Simulation summary

[HSEsol] Tl2SrPbBr6 (R3): calculated band gap = 4.2 eV
[HSE06] Mo2SnN (R3m): calculated band gap = 0.0 eV
[RS-DDH] Mg2ZrO4 (C2/m): calculated band gap = 6.6 eV
[HSE03] ScAu4In (Cmmm), same cell size and shape as YAu4In: calculated band gap = 0.0 eV
[r2SCAN50] ordered In0.5Ga0.5S0.75Se0.25 (P3m1), pressure: 1.5 GPa: calculated band gap = 4.1 eV
[HSEsol] ordered Ga0.25Al0.75N (P3m1), pressure: 5 GPa: calculated band gap = 4.9 eV; vs measured: Ga0.25Al0.75N (alloy, wurtzite, P63mc): band gap = 5.25 eV (film, 300 K, deep-UV photoluminescence)
[r2SCAN] YZrInGa (P4mm): calculated band gap = 0.0 eV
[HSE06+D3] solid hydrogen peroxide (HO) (P41212), (110) biaxial strain, ε∥ = +2.4%, ε⊥ = 0: calculated band gap = 7.3 eV
[evGW@r2SCAN] Ga2AlSb3 (C222): calculated band gap = 1.1 eV
[HSE06] RbVCl3 (P63/mmc) (remark: not the ground state; doubtful: the run may have ended in a false, metastable or unconverged electronic or spin state): calculated band gap = 0.0 eV
[HSE06] ordered Cu2SnSe1.5S0.5Te (P1): calculated band gap = 0.7 eV
[HSEsol] Cu2TiSnO6 (Pmm2) (remark: not the ground state): calculated band gap = 2.9 eV
[HSE06] LaCo2B2 (I4/mmm), -3% (001) biaxial strain: calculated band gap = 0.0 eV; vs measured: unstrained LaCo2B2 (I4/mmm): band gap = 0 eV (metallic, no gap)
[vdW-DF-cx] Ba3Sr3P3ICl2 (Cm), -1.2% (001) biaxial strain: calculated band gap = 1.6 eV
[HSE06+D3(BJ)] α-As2Se3, under uniaxial strain of -3% in the [001] direction: calculated band gap = 1.5 eV; vs measured: unstrained As2Se3 (monoclinic, P21/c): optical gap = 2.0 eV (single crystal, 10 K, direct-transition fit to absorption edge)
[HSE06] ordered NaIn0.5Ga0.5Se2 (I-4), pressure: 0.5 GPa: calculated band gap = 2.6 eV
[HSE06+D3] α-WCl6, pressure: 8 GPa: calculated band gap = 2.1 eV
[PBEsol] Bi2GeO5 (Cmc21), (001) biaxial strain, ε∥ = +3%, ε⊥ = 0: calculated band gap = 2.4 eV; vs measured: Bi2GeO5 (orthorhombic, Cmc21): optical gap = 3.35 eV (powder, nanostructure, from absorption edge near 370 nm, nanosheet microflowers, UV-vis diffuse reflectance)
[r2SCAN] BaPd2Al3 (P6/mmm): calculated band gap = 0.0 eV
[HSE06] ordered Mg0.2Zn0.8S0.2Se0.8 (I-4m2), under uniaxial strain of -2% in the [001] direction: calculated band gap = 2.7 eV
[PBEsol] Mg5HgO6 (P4/mmm): calculated band gap = 0.0 eV
[HSE06] MgNbRh2 (P4/mmm): calculated band gap = 0.0 eV
[HSE06] HfRhAs (F-43m), same cell size and shape as TiRhAs: calculated band gap = 1.8 eV
[r2SCAN] Ba3Ca3Bi2SbH3 (R32): calculated band gap = 1.1 eV